First-principles data

* Ta3Al5 [Pmmm, #47], +3.6% shear strain between [010] and [100]: PBE electronic density of states near the Fermi level (within about 0.2 eV) 0.498 states/eV per atom, strain energy Es 7.543 meV atom⁻¹, shear stress 4.041 GPa
* thortveitite-type In2Ge2O7: PBEsol cell volume per atom 13.0 Å³/atom [lab value: volume = 12.54 Å³/atom (diffraction)]
* PbGeO2 [P4/nmm]: rev-vdW-DF2 electron effective mass 0.37 mₑ
* AgInNb2O7 [I-4m2], at 2.5 GPa: HSE06+D3(BJ)-ATM computed energy band gap 0.60 eV
* hcp La [P63/mmc, #194], +1.6% biaxial strain in the (0001) plane: r2SCAN electronic density of states near the Fermi level (within about 0.2 eV) 1.936 states/eV per atom, mean carrier speed at the Fermi energy 3.507 10⁵ m/s, mean in-plane normal stress in the tension-positive convention 0.818 GPa
* Co3Ni3Cd2C2 [P4mm], +1.5% biaxial strain in the (110) plane, other dimensions held: PET-OMat-S (machine-learned potential) strain energy Es 6.525 meV atom⁻¹, mean in-plane normal stress in the tension-positive convention 5.894 GPa
* GdZrCo12P7 [P-6]: PBE+U maximum spin magnetic moment on a single atom 6.880 μB
* WP [I41md, #109], +3% uniaxial strain along [100]: PBEsol cell volume per atom 14.4 Å³/atom [lab value: unstrained WP (Pnma): volume = 14.39 Å³/atom (diffraction)]
* cubic BaTiO3 [Pm-3m], -0.8% uniaxial strain along [110]: rigid-ion Morse (force field) (remark: without LO-TO splitting) ω_max(Γ) 652 cm^-1 [lab value: unstrained BaTiO3 (P4mm): highest zone-centre phonon = 515 cm⁻¹ (single crystal, Raman)]
* ordered WSe1.25Te0.75 [P3m1, #156]: GLLB-SC computed energy band gap 0.94 eV
* Sc2SbAsSe3Te3, two-dimensional structure: PBE (remark: doubtful) E_vac − E_VBM 5.04 eV
* ordered CoGe0.5Si0.5 [P4/mmm, #123], at 8 GPa: PBE cell length a 2.722 Å, lattice parameter c 6.035 Å, ρ 8.118 g/cc, nearest-neighbor distance averaged over all atoms 2.401 Å, average Co-site bond length (13 nearest neighbors) 2.553 Å